Simulation summary

HSE12s+SOC gives hexagonal YNi$_3$Cu$_2$ (P6/mmm) (biaxially strained by +1.5% in the (0001) plane) a volume of 14.1 Å³ per atom.
PET-MAD-S 1.6+D3(BJ) (machine-learned potential) predicts that trigonal Sr$_3$Al$_2$MoO$_9$ (P-3m1) has a volume of 11.2 Å³ per atom.
rVV10 gives C2N2 (Pbca) a volume of 16.0 Å³ per atom.
BEEF-vdW predicts that rhombohedral GaAlB$_3$N$_5$ (R3m) (pressure: 20 GPa) has a volume of 7.5 Å³ per atom.
MACE-MPA-0 (machine-learned potential) predicts that monoclinic CdZn$_3$Se$_3$Te (Cm) has a volume of 26.8 Å³ per atom.
DFT (PBEsol) gives tetragonal MoAuAl (I4mm) a volume of 15.5 Å³ per atom.
HSE06 hybrid DFT predicts that Ga2AlAsSe2S (Cm) has a volume of 24.3 Å³ per atom.
EAM (force field) predicts that orthorhombic Au$_3$Cu$_5$ (Cmmm) (biaxially strained by +2.4% in the (001) plane) has a volume of 13.7 Å³ per atom.
r2SCAN+D4 predicts that orthorhombic GaAl$_3$Sb$_3$As (Pmm2) has a volume of 27.3 Å³ per atom.
mBEEF gives B2 LuZn (Pm-3m) a volume of 21.1 Å³ per atom. Measurements on LuZn (Pm-3m) find a volume of 21.27 Å³/atom (diffraction).
HSEsol gives La3Y3Hg3Mg2Al (Imm2) a volume of 27.2 Å³ per atom.
HSE06 hybrid DFT predicts that CaMgZn2Al (I-4m2) (-1.5% biaxial strain in the (001) plane) has a volume of 20.9 Å³ per atom.
HSE06 hybrid DFT predicts that cubic CdAl$_3$N (Pm-3m) has a volume of 14.2 Å³ per atom.
r2SCAN meta-GGA gives tetragonal GdAsO$_4$ (I4$_1$/amd) a volume of 13.6 Å³ per atom.
SCAN predicts that wurtzite BeO (biaxially strained by -1.5% in the (11-20) plane) has a volume of 6.7 Å³ per atom. As measured, unstrained BeO (P63mc) has a volume of 6.90 Å³/atom (diffraction).
DFT (PBEsol) gives ZnZr2Ti (P4/mmm) (remark: doubtful: it relaxed to a cell whose proportions differ from the given one's by over 8%) a volume of 18.8 Å³ per atom.
HSE06 hybrid DFT predicts that YInGaAlN4 (Pm) has a volume of 13.5 Å³ per atom.
HSE06 hybrid DFT predicts that tetragonal MgSeO$_4$ (I-4) has a volume of 19.3 Å³ per atom.
r2SCAN+SOC predicts that rhombohedral Ga$_5$PAs$_3$Sb (R3m) has a volume of 23.4 Å³ per atom.
PET-OMAD-S+D3(BJ) (machine-learned potential) gives α-WCl$_6$ (pressure: 4 GPa) a volume of 20.2 Å³ per atom. Measurements on WCl6 (R-3) at ambient pressure find a volume of 25.50 Å³/atom (diffraction).
r2SCAN meta-GGA predicts that tetragonal Zr$_2$C (P4$_2$/mnm) has a volume of 17.2 Å³ per atom.
DFT (PBEsol) predicts that Ni2Cu3Al3 (P-62m) has a volume of 12.2 Å³ per atom.
PET-OMAD-S+D3(BJ) (machine-learned potential) predicts that trigonal Mg$_6$SeO$_5$ (P31m) has a volume of 13.3 Å³ per atom.
r2SCAN meta-GGA gives monoclinic Sr$_2$Ca$_2$Mg$_2$Sb$_3$As (Cm) a volume of 30.7 Å³ per atom.